According to r2SCAN+D3(BJ), CSe (space group Pnma, #62) (external pressure of 1.5 GPa) has an a-axis lattice constant of 7.629 Å, a cell parameter along the b axis of 6.155 Å, a crystallographic density Dx of 3.332 g/cm3, a mean distance to the closest neighbouring atom of 1.668 Å, a min. C–1NN distance of 1.668 Å and a distance from C to its farthest first-shell neighbor of 1.668 Å. At the DFT-r2SCAN level, CdZn2S2Se (space group I-4m2) (at 2 GPa) shows an a-axis lattice constant of 3.935 Å, a lattice parameter c of 16.94 Å, a crystallographic density Dx of 4.890 g/cm3, a mean distance to the closest neighbouring atom of 2.380 Å, a min. Se–1NN distance of 2.423 Å and a distance from Se to its farthest first-shell neighbor of 2.423 Å. According to DFT-r2SCAN, Ga2BN2P (space group Imm2) (+2% uniaxial strain along [001]) has an a-axis lattice constant of 3.191 Å, a cell parameter along the b axis of 9.262 Å, a lattice parameter c of 4.766 Å, a crystallographic density Dx of 4.933 g/cm3, a mean distance to the closest neighbouring atom of 1.793 Å and a min. P–1NN distance of 1.995 Å. Experimentally, unstrained CeFeGe3 (BaNiSn3 type, I4mm) has a = 4.337 Å. At the DFT-r2SCAN level, CeFeGe₃ (space group I4mm, #107) (+2% uniaxial deformation along [001]) shows an a-axis lattice constant of 4.242 Å, a lattice parameter c of 10.09 Å, a crystallographic density Dx of 7.574 g/cm3, a mean distance to the closest neighbouring atom of 2.435 Å, a min. Ge–1NN distance of 2.256 Å and a distance from Ge to its farthest first-shell neighbor of 2.311 Å. At the DFT-r2SCAN level, HfZrZnIn (space group I4/mmm, #139) (external pressure of 10 GPa) shows an a-axis lattice constant of 4.213 Å, a lattice parameter c of 16.49 Å, a crystallographic density Dx of 10.21 g/cm3, a mean distance to the closest neighbouring atom of 2.853 Å, a min. In–1NN distance of 2.979 Å and a distance from In to its farthest first-shell neighbor of 3.103 Å. According to DFT-PBEsol, MgHf₃N₄ (space group Pm3̄m, #221) has an a-axis lattice constant of 4.467 Å, a crystallographic density Dx of 11.47 g/cm3 and a mean distance to the closest neighbouring atom of 2.233 Å. According to DFT-r2SCAN, PdAuIn₂ (space group P3̄m1, #164) has an a-axis lattice constant of 4.228 Å, a lattice parameter c of 5.489 Å, a crystallographic density Dx of 10.42 g/cm3 and a mean distance to the closest neighbouring atom of 2.751 Å. Experimentally, unstrained AlSb (zincblende, F-43m) has a density of 4.2 g/cm³. At the DFT-PBEsol level, AlSb (space group P6₃/mmc, #194) ((0001) in-plane biaxial strain of +2%) shows an a-axis lattice constant of 4.151 Å, a lattice parameter c of 6.260 Å, a crystallographic density Dx of 5.287 g/cm3, a mean distance to the closest neighbouring atom of 2.863 Å, a min. Sb–1NN distance of 2.863 Å and a distance from Sb to its farthest first-shell neighbor of 2.863 Å. According to DFT-r2SCAN, Hf₂ZrAgN (space group P4/mmm, #123) has an a-axis lattice constant of 4.404 Å, a lattice parameter c of 4.465 Å, a crystallographic density Dx of 10.93 g/cm3 and a mean distance to the closest neighbouring atom of 2.391 Å. According to DFT-r2SCAN, TaAu₂Ga (space group Cmmm, #65) has an a-axis lattice constant of 4.197 Å, a cell parameter along the b axis of 4.194 Å, a lattice parameter c of 7.758 Å, a crystallographic density Dx of 15.68 g/cm3, a mean distance to the closest neighbouring atom of 2.850 Å and an average nearest-neighbor distance around Ta (CN = 12) of 2.903 Å. In the lab, Cu2HfP2 (P-3m1) at ambient pressure shows a = 3.799, c = 6.16 Å (powder). At the DFT-r2SCAN level, Cu₂HfP₂ (space group P3̄m1, #164) (external pressure of 8 GPa) shows an a-axis lattice constant of 3.720 Å, a lattice parameter c of 6.026 Å, a crystallographic density Dx of 8.452 g/cm3, a mean distance to the closest neighbouring atom of 2.331 Å, a min. Cu–1NN distance of 2.259 Å and a distance from Cu to its farthest first-shell neighbor of 2.335 Å. At the DFT-HSE06 level, Ba₂IrZnO₆ (space group Fm3̄m, #225) (external pressure of 6 GPa) (remark: not the ground state) shows an a-axis lattice constant of 7.981 Å, a crystallographic density Dx of 8.209 g/cm3, a mean distance to the closest neighbouring atom of 2.110 Å, a min. Ir–1NN distance of 1.910 Å, a distance from Ir to its farthest first-shell neighbor of 1.910 Å and a dilatation ΔV/V of -3.883 %. According to DFT-r2SCAN, SnSiGe2 (space group Pmm2) (at 1.5 GPa) has an a-axis lattice constant of 4.085 Å, a cell parameter along the b axis of 4.103 Å, a lattice parameter c of 5.820 Å, a crystallographic density Dx of 4.971 g/cm3, a mean distance to the closest neighbouring atom of 2.473 Å and a min. Si–1NN distance of 2.432 Å. In experiments on SiF4 (I-43m) at ambient pressure, the density is 2.18 g/cm³. In experiments on SiF4 (body-centred cubic, I-43m) at ambient pressure, a = 5.41 Å (X-ray powder diffraction). According to r2SCAN+D3(BJ), SiF4 (space group I-43m) (at 4 GPa) has an a-axis lattice constant of 4.972 Å, a crystallographic density Dx of 2.812 g/cm3, a mean distance to the closest neighbouring atom of 1.557 Å, a min. Si–1NN distance of 1.557 Å and a distance from Si to its farthest first-shell neighbor of 1.557 Å. According to DFT-r2SCAN, Zr₂CoSi₂ (space group C2/m, #12) (-3% uniaxial deformation along [100]) has an a-axis lattice constant of 9.621 Å, a cell parameter along the b axis of 3.923 Å, a lattice parameter c of 9.413 Å, a crystallographic density Dx of 6.300 g/cm3, a mean distance to the closest neighbouring atom of 2.465 Å and a min. Si–1NN distance of 2.255 Å. According to DFT-r2SCAN, ordered Mg₀.₂₅Zn₀.₇₅O (space group P4̄3m, #215) (external pressure of 2 GPa) has an a-axis lattice constant of 4.539 Å, a crystallographic density Dx of 5.052 g/cm3, a mean distance to the closest neighbouring atom of 1.958 Å, a min. O–1NN distance of 1.951 Å, a distance from O to its farthest first-shell neighbor of 1.970 Å and a dilatation ΔV/V of -1.324 %.